Fe3Co3Mg2C2 [P4mm], +1% uniaxial strain along [110] by DFT-PBEsol => magnetization M 0.51 Bohr magnetons per atom
LiCoTi2F11 [C2/m] by DFT (r2SCAN) => magnetization M 0.20 Bohr magnetons per atom
CaGeV2O8 [C2/c] by DFT (r2SCAN) => magnetization M 0.00 Bohr magnetons per atom
inverse Heusler Fe2NiSi, at 20 GPa by DFT-PBE => magnetization M 1.09 Bohr magnetons per atom; vs observed: Fe2NiSi (inverse Heusler, Hg2CuTi type, F-43m) at ambient pressure: saturation moment per atom 1.025 μB (SQUID magnetometry)
chromium difluoride (CrF2) [P42/mnm] by DFT-PBE (remark: not the ground state) => magnetization M 0.00 Bohr magnetons per atom
2H-barium cobaltate [P63/mmc] by DFT-PBEsol => magnetization M 0.20 Bohr magnetons per atom
Hf2Nb2CrN5 [I4/mmm], -1.2% biaxial strain in the (001) plane by DFT (LDA) => magnetization M 0.21 Bohr magnetons per atom
MoVSe4 [P-6m2], -1.5% biaxial strain in the (0001) plane by rev-vdW-DF2 => magnetization M 0.13 Bohr magnetons per atom
TiPd6Ge3Si3 [P-6m2] by DFT (r2SCAN) => magnetization M 0.09 Bohr magnetons per atom
Rb4FeSbCl12 [P4/mmm], -3% biaxial strain in the (001) plane by DFT (LDA) => magnetization M 0.27 Bohr magnetons per atom
TiVS2Te2 [P3m1], on the lattice of MoVS2Te2 by PBE+D3(BJ) => magnetization M 0.07 Bohr magnetons per atom
MnCoSb2As2 [Pm], at 4 GPa by DFT-PBEsol => magnetization M 0.13 Bohr magnetons per atom